First-principles data

[DFT (LDA)] GeCr₂SiSe₆ (R3), 2D sheet, layer count 1: net moment = 0.60 μB per atom
[DFT-PBEsol] W₂MoCrN₄ (Cm), (010)-oriented surface, 5.7 Å thin film: net moment = 0.03 μB per atom
[DFT-PBEsol] L12 FeNi₃: net moment = 1.19 μB per atom [observed: saturation moment per atom 1.2 μB (Cu3Au type, 0 K, ordered state)]
[DFT-PBE] B2 CoTi (Pm-3m), (110) surface, 16.9 Å film (remark: doubtful): net moment = 0.26 μB per atom
[DFT-PBEsol] HfMo2TiO8 (Pmmm): net moment = 0.33 μB per atom
[WC] Fe (Fm-3m), (001) surface, 9.1 Å film (remark: doubtful): net moment = 1.56 μB per atom
[RPBE] tetragonal SrRuO₃ (I4/mcm): net moment = 0.33 μB per atom [observed: SrRuO3 (orthorhombic perovskite, Pnma): saturation moment per atom 0.32 μB (single crystal, magnetization)]
[DFT-PBE] marcasite-type CoTe₂, (010)-oriented surface, 12.6 Å thin film (remark: doubtful): net moment = 0.00 μB per atom
[DFT-PBEsol] Ti₃GaO₆ (R3): net moment = 0.06 μB per atom
[optB88-vdW] Fe4Co3Pt (P4/mmm): net moment = 2.11 μB per atom
[DFT (LDA)] MnSn2 (I4/mcm), (101) surface, 8.2 Å film: net moment = 0.71 μB per atom
[DFT-PBE] Fe2CoNi (I4/mmm): net moment = 1.87 μB per atom
[DFT-r2SCAN] FeCoSi₂ (P2₁), (100)-oriented surface, 4.4 Å thin film: net moment = 0.77 μB per atom
[DFT-PBEsol] FeB, (001) film, about 8 Å thick: net moment = 0.80 μB per atom
[DFT-PBE] Fe₂CoNi₂ (I4/mmm): net moment = 1.57 μB per atom
[DFT-PBEsol] ZrVSe₄ (Pc): net moment = 0.17 μB per atom
[rev-vdW-DF2] molysite (FeCl3) (R-3), sheet, 1 layer (remark: not the ground state): net moment = 1.25 μB per atom
[BLYP] NbFeZn2 (P4/mmm), (110) surface, 7.7 Å film: net moment = 0.60 μB per atom
[revPBE] CaMgMn₃O₈ (Cm): net moment = 0.69 μB per atom
[PW91] CoFe (Cmme): net moment = 2.08 μB per atom [observed: CoFe (CsCl type (B2), Pm-3m): saturation moment per atom 2.35 μB (atomically ordered)]
[DFT-PBEsol] ilmenite TiFeO₃: net moment = 0.80 μB per atom
[DFT-PBE] PdNi₃, (110) thin film, roughly 8 Å in thickness, a {111} face of the cubic parent, outermost palladium substituted with platinum: net moment = 0.62 μB per atom
[WC] rutile VO2 (P42/mnm), (001) surface, 7.0 Å film: net moment = 0.20 μB per atom
[DFT-PBEsol] Mn2IrAu (P4/mmm), (110) surface, 5.9 Å film (remark: not the ground state): net moment = 2.03 μB per atom
[DFT-PBEsol] VSnO4 (Cmmm), (100) surface, 6.5 Å film: net moment = 0.17 μB per atom
[DFT (LDA)] Ni, (111) film, about 10 Å thick, with Fe for the outermost Ni: net moment = 1.33 μB per atom
[DFT-PBEsol] hcp Co (P6₃/mmc), (0001)-oriented surface, 17.8 Å thin film: net moment = 1.59 μB per atom
[DFT-r2SCAN] L11 NiCu (R-3m): net moment = 0.19 μB per atom
[DFT-r2SCAN] Cr₂O₂BrCl, 2D sheet: net moment = 1.00 μB per atom
[DFT-PBEsol] MnO, (001) thin film, thickness ~11 Å, Co replacing the outermost Mn atoms: net moment = 1.80 μB per atom
[DFT-PBE] Fe3Ni2 (C2/m), (100) surface, 17.4 Å film: net moment = 1.88 μB per atom
[DFT (LDA)] Sc₄FeCo₃Rh₄ (P2/m): net moment = 0.29 μB per atom